First-principles data

DFT-r2SCAN gives Co2Pt3 in I4/mmm a bulk elastic modulus of 237 GPa.
DFT-r2SCAN predicts that CaNiGa2 in Cmcm has a bulk elastic modulus of 67 GPa.
DFT-r2SCAN predicts that ZrPt in #221 has a bulk elastic modulus of 178 GPa.
DFT-r2SCAN predicts that LaPt5 in #191 has a bulk elastic modulus of 195 GPa.
DFT-r2SCAN gives CuInSeS in #9 a bulk elastic modulus of 67 GPa.
r2SCAN+rVV10 gives HgSb2 in #164 a bulk elastic modulus of 34 GPa.
r2SCAN+rVV10 gives CeTi2O6 in #15 a bulk elastic modulus of 160 GPa.
DFT-r2SCAN gives HfRh3 in Pm-3m a bulk elastic modulus of 240 GPa.
DFT-r2SCAN predicts that chalcopyrite BeSnAs2 in I-42d has a bulk elastic modulus of 68 GPa.
DFT-r2SCAN gives Ba3Gd2O7 in #139 a bulk elastic modulus of 95 GPa.
DFT-r2SCAN gives Ti2NbC in C2/m a bulk elastic modulus of 158 GPa.
r2SCAN+rVV10 predicts that RbGe3As3 in Pnma has a bulk elastic modulus of 24 GPa.
DFT-r2SCAN predicts that Ca2CuAl2 in Immm has a bulk elastic modulus of 49 GPa.
DFT-PBEsol gives Hf5Al2C3 in R-3m a bulk elastic modulus of 155 GPa.
r2SCAN+rVV10 gives Ga2Te5 (digallium pentatelluride) in #87 a bulk elastic modulus of 24 GPa.
r2SCAN+rVV10 predicts that Th3Bi2As in #164 has a bulk elastic modulus of 86 GPa.
DFT-r2SCAN gives Y3Ga3Si in #44 a bulk elastic modulus of 80 GPa.
DFT-r2SCAN gives Sr4Ti3O10 in I4/mmm a bulk elastic modulus of 163 GPa.
DFT-r2SCAN gives Mn3Al2B2 in P2/m a bulk elastic modulus of 123 GPa.
DFT-r2SCAN gives Zr3C2N in #164 a bulk elastic modulus of 240 GPa.
r2SCAN+rVV10 gives NaSb2Te4 in R-3m a bulk elastic modulus of 32 GPa.
r2SCAN+U predicts that Tl2Mn3F8 in #166 has a bulk elastic modulus of 36 GPa.
DFT-r2SCAN predicts that Ba4SrBi3O12 in #229 has a bulk elastic modulus of 111 GPa.
DFT-PBEsol predicts that anti-ThCr2Si2-type La2BiO2 has a bulk elastic modulus of 65 GPa.
In the lab, PbGeO3 (Pm-3m) shows a bulk modulus of 196 GPa (powder, Birch-Murnaghan fit to diamond-anvil-cell P-V data). r2SCAN+rVV10 predicts that PbGeO3 in R-3 has a bulk elastic modulus of 48 GPa.
r2SCAN+U predicts that BaMnP2O7 in P21/c has a bulk elastic modulus of 61 GPa.
DFT-r2SCAN gives RePd in #123 a bulk elastic modulus of 300 GPa.
DFT-r2SCAN predicts that SrW4O12 in #229 has a bulk elastic modulus of 247 GPa.
DFT-r2SCAN gives Y2Cu2Hg in #65 a bulk elastic modulus of 78 GPa.
r2SCAN+rVV10 gives Ag2MgSiSe4 in #7 a bulk elastic modulus of 54 GPa.
DFT-r2SCAN predicts that TiWN2 in #123 has a bulk elastic modulus of 342 GPa.
DFT-r2SCAN predicts that HfOsSi in Ima2 has a bulk elastic modulus of 237 GPa.